First-principles data

- Ruddlesden-Popper Sr2TiO4 (I4/mmm): vdW-DF3-opt2 volume 13.5 Å³/atom; vs lab value: volume 13.58 Å³/atom (diffraction)
- spinel-type K2Cd(CN)4: BLYP volume 26.2 Å³/atom; vs lab value: volume 24.06 Å³/atom (diffraction)
- F6 Gd1 K3 (P21/c): vdW-DF-cx volume 19.2 Å³/atom
- Cu2 S3 Sn1 (Cc): DFT (r2SCAN) volume 20.0 Å³/atom; vs lab value: volume 20.11 Å³/atom (diffraction)
- Ca3 Cr2 O12 Si3 (Ia-3d): PBE+D3 volume 10.9 Å³/atom; vs lab value: volume 10.79 Å³/atom (diffraction)
- RbFeMo2O8 (P-3m1): vdW-DF-cx volume 17.4 Å³/atom
- hemimorphite (Zn4Si2O7(OH)2·H2O): B3LYP volume 11.9 Å³/atom; vs lab value: volume 11.48 Å³/atom (diffraction)
- Cu2 Y1 (Imma): DFT (r2SCAN) volume 17.7 Å³/atom; vs lab value: volume 18.07 Å³/atom (diffraction)
- cubic CaF2: vdW-DF2 volume 14.2 Å³/atom; vs lab value: volume 13.50 Å³/atom (100 K, diffraction)
- post-perovskite CaPtO3: revPBE volume 12.1 Å³/atom; vs lab value: volume 11.40 Å³/atom (diffraction)
- Ga3 Ge2 Nd3 O10 S3 (P-62c): optB86b-vdW volume 15.4 Å³/atom
- EuB6 (Pm-3m): DFT-PBEsol volume 10.0 Å³/atom; vs lab value: volume 10.51 Å³/atom (diffraction)